Computed values

lanthanum cobaltite (LaCoO3) (#167) by r²SCAN+U -> heat of formation -2.5 eV per atom; vs expt.: formation enthalpy = -1232 kJ/mol (powder, 298.15 K, acid solution calorimetry)
RbNbBr3 (P63/mmc) by PBE -> heat of formation -1.1 eV per atom
BiAlO3 (Cm) by r²SCAN+rVV10 -> heat of formation -2.3 eV per atom
Pr3Au5In (P63/mcm) by r2SCAN -> heat of formation -0.8 eV per atom
MnFeRhSi (#216) by r2SCAN -> heat of formation -0.4 eV per atom
Zr2Fe3Al (#166) by r2SCAN -> heat of formation -0.3 eV per atom
FeBe5 (#216) by r2SCAN -> heat of formation 0.0 eV per atom
CaRuSiH (#129) by r2SCAN -> heat of formation -0.6 eV per atom